Calculated properties

* LaYO2Te (I4mm): r2SCAN+rVV10 V/N 20.5 Å^3/atom
* orthorhombic CaAg2GeS4 (#23): DFT (LDA) V/N 20.2 Å^3/atom
* orthorhombic Li9Sb2As (#71): DFT (r2SCAN) V/N 16.5 Å^3/atom
* cubic Mn3Ge (#223): TM (remark: doubtful) V/N 11.5 Å^3/atom
* orthorhombic BaAlInPo4 (#23): DFT-PBEsol V/N 37.2 Å^3/atom
* rhombohedral Co3GaAl3 (#166): DFT-PBEsol V/N 12.8 Å^3/atom
* tetragonal Fe2PtPdGaSi (#99): DFT (r2SCAN) V/N 13.6 Å^3/atom
* Sr2RuH6 (Fm-3m): r2SCAN+SOC V/N 12.2 Å^3/atom; vs experimental value: volume = 12.19 Å³/atom (diffraction)
* monoclinic Hf8Co4SnSb3 (#8): PET-OMat-S (machine-learned potential) V/N 19.5 Å^3/atom
* tetragonal Y2TaBiO8 (#119): hybrid DFT (HSE06) V/N 15.1 Å^3/atom
* triclinic Sn2Si3GeSe12 (#1): DFT (r2SCAN) V/N 28.4 Å^3/atom
* tetragonal Tl2ZnF4 (#139): DFT-PBEsol V/N 16.6 Å^3/atom
* orthorhombic MnPt2Zn8 (#71): SevenNet-l3i5 (machine-learned potential) (remark: not the ground state) V/N 15.0 Å^3/atom
* InGa3AlP3As2 (C222): PET-OMAD-S (machine-learned potential) V/N 22.2 Å^3/atom
* orthorhombic ordered W0.5Mo0.5S0.5Se1.5 (#26): rVV10 V/N 20.7 Å^3/atom
* Sr3RhN3 (P63/m): DFT-PBEsol V/N 18.7 Å^3/atom
* tetragonal Y4RuNi3 (#123): PET-OMat-S (machine-learned potential) V/N 19.4 Å^3/atom
* YSc2N3 (P21/m): DFT (r2SCAN) V/N 12.5 Å^3/atom
* monoclinic InGa5Te3Se3 (#8): HSE06+D3 V/N 28.9 Å^3/atom
* tetragonal Hf3S (#82): optPBE-vdW V/N 19.1 Å^3/atom
* β-cristobalite silicon(IV) oxide (#122): hybrid DFT (HSE06) V/N 15.5 Å^3/atom; vs experimental value: SiO2 (P3121): volume = 12.58 Å³/atom (diffraction)
* orthorhombic V6Cu3Ag (#38): PET-OMat-S (machine-learned potential) V/N 13.5 Å^3/atom
* Rh5Pt3 (P4/mmm): DFT-PBEsol V/N 14.1 Å^3/atom
* orthorhombic Ag2In3Sn3 (#21): HSEsol V/N 23.4 Å^3/atom